{"formula": "AgInSe2", "sg": "P4/mmm", "xc": "DFT-LDA", "computed energy band gap [eV]": 0.00, "experiment": "AgInSe2 (I-42d): band gap = 1.18 eV"}
{"formula": "Cd6S3Se2Te", "sg": "P3m1, #156", "case": "+1.5% equibiaxial strain in (0001)", "xc": "SevenNet-l3i5 (machine-learned potential)", "volume [A^3/atom]": 29.5}
{"formula": "ZnIn2S4", "sg": "Fd-3m, #227", "xc": "DFT-LDA", "computed direct gap E_g,dir [eV]": 1.429, "experiment": "ZnIn2S4 (hexagonal, P63mc): band gap = 2.5 eV (powder, 300 K, UV-Vis diffuse reflectance)"}
{"formula": "LiI", "sg": "Fm-3m, #225", "case": "P = 3 GPa", "xc": "GW (G0W0@PBE)", "computed energy band gap [eV]": 5.94, "experiment": "LiI (NaCl structure, Fm-3m) at ambient pressure: band gap = 6.1 eV"}
{"formula": "GeSi2C3", "sg": "P6_3mc, #186", "xc": "DFT (PBE)", "remark": "without LO-TO splitting", "maximum zone-center phonon frequency (no LO-TO splitting) [cm⁻¹]": 903}
{"formula": "YMnC", "sg": "P4/nmm, #129", "xc": "PW91", "electronic density of states near the Fermi level (within about 0.2 eV) [states/eV per atom]": 0.877}
{"formula": "ordered Sn0.3Ge0.3Si0.4", "sg": "Imm2, #44", "case": "uniaxially strained by -0.75% along [010]", "xc": "DFT (PBE)", "volume [A^3/atom]": 25.6}
{"formula": "ordered Ga0.75Al0.25As", "sg": "P3m1, #156", "case": "uniaxially strained by -0.75% along [0001]", "xc": "MACE-MPA-0+D3(BJ) (machine-learned potential)", "energy relative to the unstrained structure [meV/atom]": 0.578, "uniaxial stress (tension positive) [GPa]": -1.078}
{"formula": "Ta2O5", "sg": "Pmmn", "case": "-1.5% biaxial strain in the (001) plane", "xc": "DFT (PBEsol)", "computed energy band gap [eV]": 2.42, "experiment": "unstrained Ta2O5 (phase not stated): band gap = 3.85 eV (crystalline)"}
{"formula": "ordered Si0.25Ge0.75C", "sg": "P-43m, #215", "case": "uniaxially strained by -1% along [001]", "xc": "DFT (PBEsol)", "directionally averaged hole effective mass (harmonic mean) [m_0]": 0.508, "energy relative to the unstrained structure [meV/atom]": 1.024, "uniaxial stress (tension positive) [GPa]": -2.740}
{"formula": "ordered PbHf0.5Ti0.5O3", "sg": "P4mm, #99", "xc": "SevenNet-l3i5+D3(BJ) (machine-learned potential)", "bulk elastic modulus [GPa]": 125}
{"formula": "LaAs", "sg": "F-43m, #216", "xc": "DFT-LDA", "G_VRH [GPa]": 2.01, "VRH Young's modulus [GPa]": 5.95, "relative energy (rocksalt phase = 0) [meV/atom]": 595.3}
{"formula": "PbHgS2", "sg": "R3m", "xc": "rev-vdW-DF2", "stiffness matrix element C13 [GPa]": 26.68, "stiffness matrix element C33 [GPa]": 99.14, "stiffness matrix element C44 [GPa]": 4.27, "Poisson's ratio (Voigt–Reuss–Hill average)": 0.395, "isotropic aggregate V_P [km s⁻¹]": 2.663, "transverse acoustic velocity v_T in polycrystalline form [km s⁻¹]": 1.111}
{"formula": "WReS2Se2", "sg": "P-6m2", "xc": "optB88-vdW", "volume [A^3/atom]": 19.6}
{"formula": "Co4B3", "sg": "C2/c, #15", "case": "uniaxially strained by -0.5% along [100]", "xc": "DFT (PBEsol)", "electronic density of states near the Fermi level (within about 0.4 eV) [states/eV per atom]": 0.918, "spin polarization P close to the Fermi level [%]": -18.59, "maximum local spin moment [Bohr magnetons]": 0.242, "energy relative to the unstrained structure [meV/atom]": 0.201, "uniaxial stress (tension positive) [GPa]": -1.761}
{"formula": "MgHfH3", "sg": "Cmcm", "xc": "PW91", "electronic density of states near the Fermi level (within about 0.2 eV) [states/eV per atom]": 0.240}